formula & symmetry & case & theory & computed direct band gap [eV] & experiment \\
\hline
Ag$_{2}$SnSe$_{2}$Te & Cmc2$_{1}$, orthorhombic & - & HISS & 1.191 & - \\
YSiTe$_{3}$ & P$\bar{3}$1m, trigonal & two-dimensional (2D) nanosheet, 3-layer stack & HISS & 1.998 & - \\
CdTe & Pbca & (010) surface, 4.6 Å film & HSE06 & 2.993 & bulk CdTe (F-43m): band gap 1.56 eV (bulk) \\
orthorhombic CsO$_{4}$I & - & (001)-oriented surface, 14.4 Å thick & HSE03+SOC & 4.612 & - \\
SiBiTe3 & R-3 & sheet, 2 layers & LDA & 1.198 & bulk SiBiTe3 (R-3): band gap 0.25 eV (infrared absorption edge) \\
SrTcO$_{3}$ & - & (110)-oriented film, thickness ≈ 10 Å, indices referred to the ordered cell, S substituted for the outermost O & HSEsol & 1.506 & - \\
Mg$_{2}$SiO$_{4}$ & Fddd, orthorhombic & (001)-oriented surface, 13.5 Å thick & HISS & 6.061 & bulk Mg2SiO4 (forsterite, Pnma): band gap 8.7 eV (300 K, normal-incidence specular reflectance) \\
CdZn2S2Se & P63mc & (10-10) surface, 10.3 Å film & HSEsol & 2.571 & - \\
ordered In$_{0.25}$Al$_{0.75}$P$_{0.5}$Sb$_{0.5}$ & R3m, rhombohedral & (11$\bar{2}$0)-oriented surface, 8.4 Å thick & PBEsol+D3 & 1.263 & - \\
ZnInNO & Pca2$_{1}$, orthorhombic & (100)-oriented surface, 8.8 Å thick & HSE06 & 1.637 & - \\
HfPt$_{3}$Se$_{8}$ & C2/m, monoclinic & two-dimensional (2D) nanosheet, 1L & r2SCAN+D3(BJ) & 1.141 & - \\
Li$_{2}$MgTiO$_{4}$ & I$\bar{4}$m2, tetragonal & (100)-oriented surface, 4.0 Å thick & HSE06 & 5.525 & - \\